First-principles data

## 1T-PdTe2
PBE results
atomic volume: 25.3 A^3/atom
observed: volume = 23.90 Å³/atom (113 K, diffraction)